First-principles data

DFT-HSE06 gives substitutional phosphorus on the oxygen site (PO) (site 1 of 3) in a sheet of AsO2 (arsenic dioxide) (1 of 16 replaced) (remark: doubtful) a computed largest gap near EF of 2.314 eV.
Experiment gives undoped MgWO4 (wolframite, P2/c) a band gap of 4.06 eV (direct, optical absorption). DFT-HSE06 predicts that substitutional germanium on the tungsten site (GeW) in huanzalaite (magnesium tungstate) (1 of 8 replaced) has a computed largest gap near EF of 2.512 eV, a computed gap between the highest occupied and lowest unoccupied levels of 2.512 eV, a net μ_spin per cell of 2 μ_B and a highest spin moment of any atom of 0.823 μ_B.
PBE0 predicts that substitutional antimony on the phosphorus site (SbP) (site 2 of 4) in Ga3InP3As (No. 8) (1 of 12 replaced) has a computed largest gap near EF of 2.229 eV and a computed gap between the highest occupied and lowest unoccupied levels of 2.229 eV.
DD-RSH-CAM gives HfBi2SrO6 (No. 146) a computed largest gap near EF of 4.781 eV and a computed gap between the highest occupied and lowest unoccupied levels of 4.781 eV.
DFT-HSE06 predicts that a neutral bismuth antisite on the germanium site (BiGe) (next to 3 S) in Ge2Bi2STe4 (No. 160) (calculated in a cell of 36 atoms) has a computed largest gap near EF of 0.676 eV and a computed gap between the highest occupied and lowest unoccupied levels of 0.000 eV.
DFT-HSE06 gives a neutral native aluminum interstitial (Al_{i}) in Al4Ga3As6Sb (No. 44) (calculated in a cell of 28 atoms) a computed largest gap near EF of 0.350 eV and a computed gap between the highest occupied and lowest unoccupied levels of 0.000 eV.
r2SCAN+D3(BJ)-ATM+SOC predicts that substitutional chlorine on the tellurium site (ClTe) (site 2 of 2) in Mo4S5SeTe2 (No. 6) (1 of 4 replaced) has a computed largest gap near EF of 0.499 eV and a computed gap between the highest occupied and lowest unoccupied levels of 0.000 eV.
HISS predicts that a neutral Se-on-In antisite (site 7 of 8) in a sheet of In8Te2Se3S3 (32-atom cell) (remark: doubtful: the cell, or its vacuum, may be too small for this result) has a computed largest gap near EF of 1.726 eV and a computed gap between the highest occupied and lowest unoccupied levels of 1.726 eV.
As measured, BaGe7P12 (R-3) has a band gap of 1.6 eV (powder, diffuse reflectance). HISS predicts that BaGe7P12 (No. 148) has a computed largest gap near EF of 1.944 eV, a computed gap between the highest occupied and lowest unoccupied levels of 1.944 eV, a G_VRH of 41.41 GPa, a polycrystalline Young's modulus (Hill) of 99.26 GPa, an elastic constant C11 of 126.0 GPa and an elastic constant C12 of 25.07 GPa.
Measurements on undoped CdSnP2 (I-42d) find a band gap of 1.16 eV (300 K, reflectance spectra). HISS gives substitutional nitrogen on the phosphorus site (NP) in cadmium tin phosphide chalcopyrite (1 of 16 replaced) a computed largest gap near EF of 1.356 eV and a computed gap between the highest occupied and lowest unoccupied levels of 1.356 eV.
DD-PBE0 gives Ga2AgLiS4 (No. 82) a computed largest gap near EF of 3.279 eV and a computed gap between the highest occupied and lowest unoccupied levels of 3.279 eV.
r2SCAN0 predicts that tetragonal BaO2 (I4/mmm) has a computed largest gap near EF of 4.755 eV and a computed gap between the highest occupied and lowest unoccupied levels of 4.755 eV.
Experimentally, undoped InSe (rhombohedral, R3m) has a band gap of 1.32 eV (indirect). HSE06+D3(BJ) predicts that substitutional aluminum on the indium site (AlIn) (site 2 of 2) in gamma-indium monoselenide (1 of 14 replaced) has a computed largest gap near EF of 1.233 eV and a computed gap between the highest occupied and lowest unoccupied levels of 1.233 eV.
HISS gives a neutral Br-on-I antisite in AcBr2I (Cmcm) (24-atom cell) a computed largest gap near EF of 4.338 eV and a computed gap between the highest occupied and lowest unoccupied levels of 4.338 eV.
r2SCAN+D3(BJ)-ATM gives substitutional arsenic on the oxygen site (AsO) (site 3 of 4) in Bi2SrO4 (No. 12) (1 of 16 replaced) a computed largest gap near EF of 1.027 eV and a computed gap between the highest occupied and lowest unoccupied levels of 0.522 eV.
HISS gives Ta substituting for Sr in SrCaGe (P31m) (1 in 9) a computed largest gap near EF of 0.257 eV, a computed gap between the highest occupied and lowest unoccupied levels of 0.257 eV, a net μ_spin per cell of 1 μ_B and a highest spin moment of any atom of 0.113 μ_B.